Simulation summary

Compound; Symmetry; Functional; Remark; Calculated energy gap [eV]; expt.
CdMgSi2As4; I-4, no. 82; GW (G0W0@r2SCAN); -; 2.09; -
Ca5N2Se2; C2/m, no. 12; HSE06; -; 2.10; -
RuGdSr2O6; C2/m, no. 12; HSE06; -; 2.37; -
Nb4ZnC2As; P-6m2; r²SCAN; -; 0.00; -
PtAsSe; P213, no. 198; HSE06; -; 0.00; -
NbBi2; C2/m; r2SCAN+rVV10; -; 0.00; -
Rh2Ni2Zr3As4; Pm, no. 6; HSE06; -; 0.00; -
NpTl3I8; C222, no. 21; r2SCAN+U; -; 0.00; -
TaAgBr6; C2/m, no. 12; HSE06; -; 1.81; -
Pd2RhYB; P4/mmm, no. 123; r²SCAN; -; 0.00; -
Nb2Cu3O8; P-1, no. 2; HSE06; -; 3.26; Nb2Cu3O8 (P-1): band gap = 2.5 eV (film, 145 nm, 295 K, UV-vis absorption edge)
NpIn2TlCl6; C2/m, no. 12; r2SCAN+rVV10; -; 1.66; -
Na2CuSe2O8; P-1, no. 2; r2SCAN+U; -; 2.48; -
Np2PaNa3N6; C2/m, no. 12; HSE06; -; 2.26; -
Pr3SbO7; Cmcm, no. 63; GW (G0W0@r2SCAN); 4f levels left out; 5.06; -
LaAuO; P4/nmm; r²SCAN; -; 0.49; -
C32H30N4O10; P-1, no. 2; HSE06; -; 3.70; -
Hg2NbCl5; I4mm; HSE06; -; 0.00; -
Nb5Sr10O14N5; C2/m, no. 12; HSE06; -; 0.00; -
Rh2SrSiAs; I4mm, no. 107; r²SCAN; -; 0.00; -
In2MnSbO8; Cmmm, no. 65; HSE06; -; 0.25; -
Pa2MnCuO8; P1, no. 1; HSE06; -; 2.78; -
Cs2RbBiCl6; P21/c; HSE06; -; 5.02; -
La5Ge3S; P63/mcm, no. 193; r²SCAN; -; 0.00; -